Within GGA-PBEsol, W₂CoB₂ (#71) (+0.5% [100] uniaxial strain) is found to have an electronic DOS in a window of about ±0.2 eV centered on the Fermi energy of 0.478 states/eV per atom, a strain-induced change in total energy of 0.316 meV per atom and an applied uniaxial stress (σ > 0 for tension) of 2.191 GPa. A freestanding sheet of copper(I) iodide (uniaxial strain of +1.5% in the sheet plane, transverse to the shortest primitive vector) was studied in HSEsol, where its computed electronic band gap equals 3.4 eV. Within GGA-PBEsol, MgBiSbSe₄ (#12) (uniaxially strained by +2% along [100], zero transverse strain) (remark: doubtful: the differences between the cells may be largely numerical noise or rounding) is found to have an electron effective mass of 0.27 m_0. Within r2SCAN+rVV10, TaNb₂C₃ (#12) is found to have an electronic DOS in a window of about ±0.4 eV centered on the Fermi energy of 0.396 states/eV per atom. Within PW91, LiMg₂Ge (#225) (fixed LiAg₂Ge cell) is found to have an electronic DOS in a window of about ±0.2 eV centered on the Fermi energy of 0.443 states/eV per atom and a ⟨v_F⟩ of 8.016 10⁵ m/s. RbAuC₂N₂ (#148) was studied in revPBE, where its computed minimum vertical band gap equals 3.708 eV. Li₅SbO₅ (#12) (+1.5% [001] uniaxial strain) was studied in GGA-PBEsol, where its strain-induced change in total energy equals 1.125 meV per atom and its applied uniaxial stress (σ > 0 for tension) equals 2.791 GPa. Within MACE-MPA-0 (machine-learned potential), Hg₅SeTe₄ (#160) is found to have a lowest Γ-point phonon frequency excluding acoustic modes (imaginary reported as negative) of 18.31 cm⁻¹. Within MACE-MPA-0 (machine-learned potential), ScInAl₂O₆ (#155) (R32 chemical order, 0% hetero-pairs) is found to have a cell volume per atom of 11 Å^3/atom. Within PET-MAD-S 1.6 (machine-learned potential), HfPdGe (#129) is found to have a formation energy from the elements of -0.3 eV per atom. IrCu₂Al₆ (#10) (under an applied pressure of 8 GPa) was studied in LDA, where its electronic DOS in a window of about ±0.2 eV centered on the Fermi energy equals 0.313 states/eV per atom. HfTaS₃Se (#156) (-1.5% [11̄00] uniaxial strain) was studied in PBE+D3(BJ), where its a-axis length equals 3.458 Å, its cell parameter along the c axis equals 11.72 Å, its crystallographic density D_x equals 7.247 g/cm^3, its mean nearest-neighbour distance equals 2.514 Å, its shortest center-to-vertex distance in the Hf coordination polyhedron equals 2.508 Å and its maximum distance from Hf to its first-shell neighbors equals 2.521 Å. Ca₂TiSnO₆ (#25) (under an applied pressure of 16 GPa) was studied in GGA-PBEsol (remark: doubtful), where its electron effective mass equals 1.60 m_0. MnFe2CoNi2 (P2/m) (+1.6% uniaxial strain along [010], other dimensions held) was studied in GGA-PBE, where its net spin moment equals 2.0 μ_B/atom. Within HSE06@PBE, a freestanding sheet of In₂Ga₂Se₃Te (remark: doubtful) is found to have an EA of 3.8 eV. Within PET-OMAD-S (machine-learned potential), Al₆P₂As₃Sb (#8) is found to have an elastic Debye temperature θ_D of 377.9 K. Within GGA-PBE, ScAlGa₂N₄ (#6) is found to have a static relative permittivity of 11. A freestanding sheet of ScGe₂SbS₅ was studied in TPSS (remark: doubtful), where its EA equals 5.6 eV. cesium lead bromide (#38) was studied in GGA-PBE, where its cell volume per atom equals 42 Å^3/atom. In experiments on CsPbBr3 (Pnma), the volume is 39.66 Å³/atom (293 K, diffraction). Within PBE+D3(BJ), NbWMo₂S₈ (#156) is found to have an a-axis length of 3.187 Å, a cell parameter along the c axis of 24.01 Å, a crystallographic density D_x of 5.702 g/cm^3, a mean nearest-neighbour distance of 2.417 Å, a shortest center-to-vertex distance in the Nb coordination polyhedron of 2.441 Å and a maximum distance from Nb to its first-shell neighbors of 2.442 Å. Within GGA-PBE, LiNbSO (Pmm2) (-2.4% uniaxial strain along [100]) is found to have an electronic DOS in a window of about ±0.2 eV centered on the Fermi energy of 0.295 states/eV per atom, a ⟨v_F⟩ of 2.737 10⁵ m/s, a strain-induced change in total energy of 3.891 meV per atom and an applied uniaxial stress (σ > 0 for tension) of -3.319 GPa. Within GGA-PBE, monoclinic AlNbO4 (C2/m) (+4.5% biaxial strain in the (100) plane, other dimensions held) is found to have a strain-induced change in total energy of 53.32 meV per atom and an average of the two in-plane principal stresses (tension taken as positive) of 14.02 GPa. Within SCAN, AgInCuSn (#6) (under an applied pressure of 0.5 GPa) is found to have a computed electronic band gap of 0.0 eV. Within PET-MAD-S 1.6 (machine-learned potential), SrPbTiSnO₆ (#160) (-0.75% [0001] uniaxial strain) is found to have a cell volume per atom of 13 Å^3/atom. hcp scandium (#194) was studied in WC, where its electronic DOS in a window of about ±0.2 eV centered on the Fermi energy equals 1.997 states/eV per atom and its ⟨v_F⟩ equals 2.316 10⁵ m/s. Within GGA-PBEsol, InBBi2 (R3m) is found to have a cell volume per atom of 27 Å^3/atom. BaSrZrPbO₆ (#47) was studied in GGA-PBEsol, where its electron effective mass equals 0.31 m_0. Within GGA-PBEsol, cubic perovskite BaMoO₃ (#221) is found to have a Poisson's ratio from the Hill-averaged bulk and shear moduli of 0.281, a polycrystalline longitudinal sound velocity of 6.784 km/s, an aggregate shear-wave velocity V_S of 3.745 km/s and an elastic Debye temperature θ_D of 529.6 K. Ru₇Co (#229) was studied in GGA-PBE, where its formation energy from the elements equals 0.6 eV per atom. Within MACE-MPA-0 (machine-learned potential), Hf2Zr2N3 (R3m) (remark: without LO-TO splitting) is found to have a highest optical phonon frequency at Γ of 532 cm⁻¹. Within GGA-PBE, RbMg₄ScAs₄ (#10) (remark: doubtful: it includes the strain energy of another functional's geometry) is found to have a formation energy from the elements of -0.7 eV per atom. Sc₂YN₃ (#139) was studied in PET-MAD-S 1.6 (machine-learned potential) (remark: without LO-TO splitting), where its highest optical phonon frequency at Γ equals 585 cm⁻¹.